DFT results

[r2SCAN] CaCu3Co4O12 [Im-3]: calculated density = 6.21 g/cm^3, energy relative to competing phases = 12 meV per atom, energy of cohesion = 4.60 eV/atom, D(EF) = 0.48 per eV per atom
[r2SCAN] SrSnF6 [P4_2/m]: energy separation to the next conduction band at the CBM = 1.06 eV, smallest energy separation to the next band among states near the valence band maximum = 0.01 eV, hole effective mass in the lightest direction = 3.05 mₑ, largest principal effective mass of holes = 30.47 mₑ, energy separation between the VBM and the opposite-spin valence band edge = 0.00 eV, splitting between the top two valence bands at the VBM = 0.07 eV
[HSE06] cesium stannate [Cmcm]: mean atomic volume = 21.5 Å3/atom
[HSE06] Sr5Nb4O15 [P-3c1]: theoretical band gap = 4.39 eV; vs observed: band gap 4.04 eV (powder, diffuse reflectance onset)